Ca2ScTaO6 (P4/mmm) by SOGGA => energy of formation -3.08 eV per atom
Ta2Ge (I4/mmm), on the lattice of Ta2Sn by HSEsol => calculated band gap 0.00 eV [lab value: unstrained Ta2Ge (phase not stated): band gap 0 eV (a metal, no gap)]
H1 I1 Lu1 (R-3m) by rVV10 (remark: without LO-TO splitting) => top optical phonon 1135 cm⁻¹
ZrSnO4 (Cmmm) by GGA-PBEsol => volume 12.5 Å³ per atom
2H graphite (C), P63/mmc symmetry prior to optimization by DFT-LDA => energy relative to the diamond structure 7.11 meV/atom
Br3 Cl1 Rb4 (Pm-3m), -2.4% uniaxial deformation along [110] by HSE (remark: without LO-TO splitting) => top optical phonon 95 cm⁻¹
Au2 Ba1 Ca1 P2 (C2/m) by HSE => volume 23.1 Å³ per atom
N2 Nb1 Zr1 (Pmma) by HSE => volume 11.1 Å³ per atom
Be1 S2 Se2 Zn3 (Cmm2), under biaxial strain of +0.5% in the (001) plane by r²SCAN (remark: without LO-TO splitting) => top optical phonon 466 cm⁻¹
C1 Nb1 Zr2 (P-6m2) by GGA-PBEsol => volume 17.0 Å³ per atom
As1 Na1 O5 Zr1 (C2/c) by SevenNet-0 (machine-learned potential) (remark: without LO-TO splitting) => top optical phonon 875 cm⁻¹
Zr2AgAl (P4/mmm), +1.5% uniaxial strain along [110], other dimensions held by GGA-PBEsol => mean Fermi velocity 3.587 10⁵ m/s, energy relative to the unstrained cell 2.045 meV/atom, uniaxial stress, positive in tension 2.368 GPa
Ge4 Nb3 Ti1 Zr4 (I-42m) by MACE-MPA-0 (machine-learned potential) => bulk modulus 149 GPa
B1 N1 (F-43m), [001] axis strained by +2%, remaining dimensions unchanged by GGA-PBEsol (remark: without LO-TO splitting) => top optical phonon 1026 cm⁻¹ [lab value: unstrained B1 N1 (zinc blende (cubic), F-43m): highest zone-centre phonon 1056 cm⁻¹ (Raman scattering)]
Li2 O3 Si1 (Cmc21) by mBJ => calculated band gap 7.66 eV
P2 Pd2 Sr1 (I4/mmm) by r²SCAN => calculated band gap 0.00 eV [lab value: band gap 0 eV (ThCr2Si2 type, a metal, no gap)]